DFT results

NaInTe2 (space group I4/mcm) by HSE06@PBE → calculated bandgap 1.2 eV
H-phase Ti2AlN, -1% biaxial strain in the (0001) plane by BLYP → calculated bandgap 0.0 eV; vs experiment: unstrained Ti2AlN (MAX phase, P63/mmc): band gap 0 eV (a metal, no gap)
InGeSbTe4 (space group I-4m2), at 6 GPa by GGA-PBEsol → calculated bandgap 0.0 eV
Co2Ag3Al (space group P2/m), on the lattice of Co2Ag3Cu by LDA → calculated bandgap 0.0 eV
SiCO4 (space group Cmmm), at 20 GPa by r2SCAN+rVV10 → calculated bandgap 2.3 eV
Li4NbAg3O8 (space group C2/m), on the lattice of Li4NbCu3O8 by HSE06 → calculated bandgap 0.0 eV
FeCo2Pd5 (space group Pm) by r²SCAN → calculated bandgap 0.0 eV
SnSSe (space group P63mc), +1.6% biaxial strain in the (0001) plane by GW (G0W0 from PBE) → calculated bandgap 1.0 eV; vs experiment: SnSSe (alloy, P-3m1): band gap 1.59 eV (nanostructure, diffuse reflectance)